DFT results

1. beta-Sn (space group I41/amd), (100) surface, 8.9 Å film: LDA (remark: doubtful: it includes the strain energy of another functional's geometry) surface formation energy 0.63 J m-2 [observed: Sn (I41/amd): mean surface energy 0.685 J/m² (in Sn vapour, wire stretching)]
2. CdHgS$_2$ (space group P3m1), substitutional selenium impurity at the sulfur site (next to 1 Cd and 3 Hg), site fraction 1/18: LDA (remark: doubtful: it includes the strain energy of another functional's geometry) substitutional energy 0.23 eV
3. Co$_4$HfZrSi$_4$ (space group Cmmm): SevenNet-0 (machine-learned potential) bulk modulus B$_0$ 174 GPa
4. NbSe$_2$ (space group P6$_3$/mmc): LDA (remark: doubtful: it includes the strain energy of another functional's geometry) E$_{form}$ -0.89 eV per atom
5. L21 VCo$_2$Si: RPBE theoretical VBM–CBM gap 0.00 eV
6. pyrite FeS$_2$, neutral iron-on-sulfur antisite, 24 atoms per supercell: PBE M$_{tot}$ per cell 2 μB, maximum atom-resolved spin moment 1.910 μB
7. WMoTe$_4$ (space group Pmn2$_1$), freestanding sheet, 1-layer: PBE+D3(BJ) work function φ 4.39 eV
8. rock-salt PbTe (space group Fm-3m), (110) surface, 4.6 Å film: WC (remark: doubtful: it includes the strain energy of another functional's geometry) surface formation energy 0.26 J m-2
9. Na$_4$SiGeS$_6$ (space group Cm): PBEsol hole effective mass (harmonic mean over directions) 1.550 m0
10. YFe$_3$ (space group R$\bar{3}$m): rSCAN density of states within about 0.4 eV of the Fermi energy 0.765 states/eV per atom, degree of spin polarisation around E$_F$ -49.83 %, maximum atom-resolved spin moment 2.478 μB [observed: ordered moment 1.77 μB (polycrystal, for Fe, 2 K, mean over Fe sites)]
11. fcc Au, (110) face, 13.2 Å slab: PBE mean nearest-neighbour distance 2.870 angstrom, slab thickness d between the centres of the outermost atoms 11.53 angstrom, shortest interatomic distance 2.842 angstrom
12. HfN (space group P6$_3$/mmc), neutral vacant nitrogen site, 36-atom supercell, Hf-rich conditions: PBEsol formation energy -0.11 eV
13. Sr$_2$CuO$_3$ (space group Immm), substitutional yttrium impurity at the strontium site, with 25% yttrium: PBE (remark: doubtful) density of states within about 0.4 eV of the Fermi energy 0.241 states/eV per atom
14. InGaBP3 (space group P3m1): r2SCAN m$_e$* 0.17 m0
15. Sc2In3Al2N7 (space group R3m): LDA theoretical widest DOS gap near the Fermi level E$_F$ 1.564 eV, theoretical gap between the highest occupied and lowest unoccupied levels 1.564 eV
16. HfZr$_2$CN$_2$ (space group P$\bar{3}$m1), (10$\bar{1}$0) face, 11.2 Å slab: PBEsol density of states within about 0.2 eV of the Fermi energy 0.325 states/eV per atom
17. Ga$_3$AsSb$_2$ (space group P3m1): PBEsol lattice parameter along the a axis 4.228 angstrom, c-axis lattice parameter 10.35 angstrom, mass density 5.466 g/cm3, mean nearest-neighbour distance 2.553 angstrom, shortest interatomic distance 2.466 angstrom
18. GeHf$_3$Si$_2$N$_8$ (space group Pm): PET-OMat-S (machine-learned potential) volume 14.0 Å³ per atom
19. Hf$_2$TiS$_6$ (space group C2/m), freestanding sheet, 1-layer: r2SCAN+D3(BJ) mean nearest-neighbour distance 2.476 angstrom, thickness t measured between outermost atomic centres 2.916 angstrom, lattice parameter along the a axis 3.563 angstrom, unit cell dimension b 18.48 angstrom
20. TaTiSi2, (100) film, about 7 Å thick (on the ordered crystal's own axes), with Nb for the outermost Ti: PBEsol density of states within about 0.2 eV of the Fermi energy 0.750 states/eV per atom
21. InGaP2 (space group P3m1), (11-20) surface, 6.0 Å film: r2SCAN mean nearest-neighbour distance 2.382 angstrom, slab thickness d between the centres of the outermost atoms 4.539 angstrom, shortest interatomic distance 2.299 angstrom
22. Sn$_2$SiGe$_3$ (space group P3m1), substitutional indium impurity at the tin site (site 2 of 2), with 5.56% indium: r2SCAN density of states within about 0.4 eV of the Fermi energy 0.084 states/eV per atom
23. CaHfPt$_2$ (space group Amm2), (010) face, 6.8 Å slab: LDA surface formation energy 1.47 J m-2
24. ZrTi$_2$N$_3$ (space group P$\bar{3}$m1), neutral vacant titanium site, 24-atom cell, μ$_i$ = μ$_i$(pure element): PET-MAD-S 1.6 (machine-learned potential) formation energy 3.54 eV